- Al2PAs [P3m1], +2.4% biaxial strain in the (0001) plane: GLLB-SC computed E_gap 2.9 eV
- PtSc [Pm-3m], on the lattice of ScCu: rVV10 computed E_gap 0.0 eV [experimental value: unstrained PtSc (CsCl type, Pm-3m): band gap 0 eV (a metal, no gap)]
- L12 Pt3Pb [Pm-3m]: vdW-DF computed E_gap 0.0 eV
- Li2GeN2 [I4/mmm]: HSE06 hybrid DFT computed E_gap 2.2 eV
- SbBN2 [P-4m2]: HSE06 hybrid DFT computed E_gap 0.0 eV
- antifluorite Rb2S [Fm-3m]: WC computed E_gap 2.1 eV
- LiF [Fm-3m], +2% uniaxial strain along [001]: HSE06@PBE computed E_gap 11.3 eV [experimental value: unstrained LiF (NaCl structure, Fm-3m): band gap 13.6 eV]
- GeS2 [I-42d], on the lattice of GeSe2: DFT (PBE) computed E_gap 2.2 eV [experimental value: unstrained GeS2 (phase not stated): band gap 3.4 eV]
- rock-salt NaF: HSE06@PBE computed E_gap 8.5 eV [experimental value: band gap 11.5 eV]
- antifluorite K2Te, +2% uniaxial strain along [001]: HSE06@PBE computed E_gap 2.8 eV
- SrLi [Pm-3m]: PBEsol+D3(BJ) computed E_gap 0.0 eV
- stishovite (SiO2) [P42/mnm]: PBE0@PBE computed E_gap 8.3 eV [experimental value: optical gap 8.75 eV (single crystal, 290 K, optical absorption threshold)]
- hcp Li [P63/mmc], +3% uniaxial strain along [0001]: revPBE+D3(BJ) computed E_gap 0.0 eV [experimental value: unstrained Li (bcc, Im-3m): band gap 0 eV (a metal, no gap)]
- AlBNP [P3m1], +0.8% biaxial strain in the (0001) plane: GW (G0W0@PBE) computed E_gap 2.3 eV
- Ta3Al [P63/mmc]: r2SCAN meta-GGA computed E_gap 0.0 eV [experimental value: Ta3Al (phase not stated): band gap 0 eV (metallic, no gap)]
- C [Fd-3m]: GW (G0W0@PBE) computed E_gap 5.5 eV [experimental value: band gap 5.47 eV (diamond, undoped)]
- WRe [Pm-3m]: optB86b-vdW computed E_gap 0.0 eV
- Sc3BSn [Pm-3m]: DFT (PBEsol) computed E_gap 0.0 eV
- rock-salt ScN [Fm-3m], -3.6% biaxial strain in the (001) plane: r2SCAN meta-GGA (remark: doubtful: the gap is so narrow that the bands may be crossed or inverted) computed E_gap 0.1 eV [experimental value: unstrained ScN (Fm-3m): band gap 0.9 eV]
- hexagonal LiO [P63/mmc], at 4.5 GPa: GW (G0W0@PBE) computed E_gap 5.4 eV [experimental value: LiO (P63/mmc) at ambient pressure: optical gap 3.0 eV (powder, 295 K, UV/Vis diffuse reflectance)]
- ZnTe [F-43m], at 2 GPa: PBE0@PBE computed E_gap 3.1 eV [experimental value: ZnTe (F-43m) at ambient pressure: band gap 2.3 eV (300 K)]
- AlSb [F-43m], +3% biaxial strain in the (110) plane: GW (G0W0@PBE) computed E_gap 1.4 eV [experimental value: unstrained AlSb (F-43m): band gap 1.6 eV (300 K)]
- rock-salt PbSe [Fm-3m]: GW (G0W0@PBE) computed E_gap 0.4 eV [experimental value: band gap 0.27 eV (cubic, 300 K)]
- hexagonal diamond Sn [P63/mmc]: r²SCAN+rVV10 computed E_gap 0.0 eV [experimental value: Sn (α, Fd-3m): band gap 0.0 eV (300 K)]
- rock-salt LaSb [Fm-3m], -3% biaxial strain in the (001) plane: PBE+D3 computed E_gap 0.0 eV [experimental value: unstrained LaSb (NaCl type, Fm-3m): band gap 0 eV (a metal, no gap)]
- TaTiGe2Si2 [F222]: r2SCAN meta-GGA computed E_gap 0.0 eV
- ordered W0.6Mo0.4 [R-3m]: optB88-vdW computed E_gap 0.0 eV
- ZrSnSe4 [I-4]: DFT (PBEsol) computed E_gap 0.8 eV
- Ga [Cmce], +3.6% shear strain between [010] and [001]: r2SCAN meta-GGA computed E_gap 0.0 eV [experimental value: unstrained Ga (Cmce): band gap 0 eV (a metal, no gap)]
- PbCs2Cl6 [Fm-3m]: HSE06 hybrid DFT computed E_gap 2.5 eV
- B2PN [Pmc21]: GFN1-xTB (tight binding) computed E_gap 2.6 eV
- GaBSb2 [P-4m2]: DFT (PBEsol) computed E_gap 0.0 eV